Ti3Zr (No. 191) was studied in DFT (r2SCAN), where its maximum on-site magnetic moment equals 0.84 μB, its magnetization equals 0.00 T, its abs(P(EF)) equals 0.00 % and its ferromagnetic stabilization energy relative to the lowest competing magnetic order equals -16 meV per magnetic atom.
Within hybrid DFT (HSE06), Ti4Sr3BaO12 (No. 123) is found to have a computed band gap with SOC of 3.29 eV. As measured, Ba0.25Sr0.75TiO3 (alloy, Pm-3m) has a band gap of 3.4 eV (film, UV-vis spectrophotometry).
Within r²SCAN+U, V3MgO8 (No. 14) is found to have a Λ50 (r2SCAN+U phonon BTE, 300 K) of 15.0 nm and a r2SCAN+U BTE 4ph share of heat-carrying phonon scattering at T = 300 K of 20.0 %.
Within Boltzmann equation in r²SCAN+rVV10, CuMg2InS4 (I-42m) is found to have a relative coherence contribution to the lattice thermal conductivity at 300 K (BTE, r2SCAN) of 1.90 %, a max-to-min anisotropy ratio of the phonon thermal conductivity at 300 K from r²SCAN BTE calculations of 1.33, a r2SCAN BTE phonon thermal conductivity κph in the direction of poorest heat conduction at 300 K of 7.04 W/m-K, a mean phonon Γ/ω (r2SCAN+vdW, 300 K) of 2.2 % and a lattice thermal conductivity (κxx + κyy + κzz)/3 at 300 K (r2SCAN, BTE) of 8.58 W/m-K.
olivine-type Mg2SiSe4 was studied in G0W0 with the Bethe-Salpeter equation (from r²SCAN), where its computed optical energy gap from BSE on top of G0W0 equals 3.60 eV, its lowest direct exciton energy (G0W0+BSE) equals 3.60 eV and its computed electron–hole binding energy counted in the optical gap E_opt equals 0.26 eV.
Within DFT (r2SCAN), the Zn3NiY3Ge2 (20-21) surface (No. 189) (ISPIN = 1) is found to have a surface energy per unit area of 1.37 J m-2.
The (10-17) surface of MgHfO3 (R-3) was studied in DFT (r2SCAN), where its surface energy per unit area equals 1.15 J m-2.
Within Boltzmann equation in r²SCAN+rVV10, Sc2GaS (Cmcm) (temperature: 300, grain: 1) is found to have an average frequency-normalised phonon linewidth at 300 K (Boltzmann transport, r2SCAN) of 0.78 % and a relative coherence contribution to the lattice thermal conductivity at 300 K (BTE, r2SCAN) of 1.30 %.